DFT results

Task: estimate the r²SCAN result for F2OPa [P63/mmc].
Answer: volume 12.6 Å³ per atom

Task: estimate the r²SCAN result for CeHfCo6B4 [P6/mmm] (no spin).
Answer: volume 10.5 Å³ per atom

Q: What does r²SCAN give for Ba2AcNbO6 [P21/c]?
A: The static dielectric constant is 36.5.

Task: estimate the r²SCAN result for GaMn2Pt [P4/mmm].
Answer: volume 14.8 Å³ per atom

Task: estimate the HSE06 result for FO5RbRu2 [I41md].
Answer: volume 14.5 Å³ per atom

Task: estimate the r²SCAN result for B3CMg [P4/mbm] (spin polarization neglected).
Answer: volume 8.9 Å³ per atom

Task: estimate the r²SCAN result for CaCu5 [P6/mmm].
Answer: net magnetic moment 0.00 μB per atom

Task: estimate the r²SCAN+D4 result for NbIBr3 [Immm].
Answer: formation energy -0.95 eV per atom

Task: estimate the HSE06+D3 result for CrHf2Mn2N5 [R3m].
Answer: volume 11.4 Å³ per atom

Task: estimate the r²SCAN result for MnFeO2(OH)2 [Fdd2].
Answer: largest atomic moment 3.77 μB, magnetisation 0.18 T and lead of parallel spins over the best other order -191 meV per magnetic atom

Q: What does r²SCAN give for Ti2Al [P63/mmc]?
A: The net magnetic moment is 0.00 μB per atom.

Task: estimate the r²SCAN+rVV10 result for BeO4Sr3 [P-43m].
Answer: density 4.24 g/cm³, energy above competing phases 476 meV/atom and cohesive energy 5.20 eV/atom

Q: What does r²SCAN+U give for As2Fe2O7 [P1]?
A: The volume is 12.3 Å³ per atom.

Task: estimate the r²SCANh result for CdCsNaTe2 [Cccm].
Answer: computed least direct gap 2.69 eV and density 4.58 g/cm³

Task: estimate the r²SCAN result for ScC2O4Br3 [C2/m].
Answer: formation energy -1.54 eV per atom

Q: What does r²SCAN give for AlO4V [P21/c]?
A: The volume is 16.7 Å³ per atom.

Q: What does r²SCAN+U give for Cr4FeMgO8 [F-43m]?
A: The largest atomic moment is 3.31 μB and the magnetisation is 0.16 T.

Task: estimate the LDA against the same mixture result for LiRuIn2 [Fm-3m] (compare: mixture).
Answer: energy in LDA above the mixture of its competing phases 34 meV per atom

Task: estimate the PBE result for Fe3Pt [Pm-3n].
Answer: largest atomic moment 2.77 μB, magnetisation 1.92 T, size of the spin polarisation at Fermi level 68 % and lead of parallel spins over the best other order 145 meV per magnetic atom
When Fe3Pt (Cu3Au (L1_2) type, ordered, Pm-3m) is measured, the saturation moment per atom is 2.2 μB (extrapolated to 0 K, magnetization). When Fe3Pt (Pm-3m) is measured, the ordered moment is 2.7 μB (for Fe).

Q: What does PBE give for BFeW [P-62m] (spin polarization neglected)?
A: The formation energy is -0.36 eV per atom.

Task: estimate the PBE result for rutile HfO2 [P42/mnm].
Answer: volume 12.8 Å³ per atom
In experiments on HfO2 (P21/c), the volume is 11.53 Å³/atom (diffraction).

Q: What does r²SCAN give for Co2NiPd [I-4]?
A: The formation energy is 0.06 eV per atom.

Task: estimate the r²SCAN result for BaS3Te [Pnma].
Answer: volume 29.1 Å³ per atom

Task: estimate the r²SCAN+rVV10 result for ordered CrI1.5Cl1.5 [P1].
Answer: volume 28.9 Å³ per atom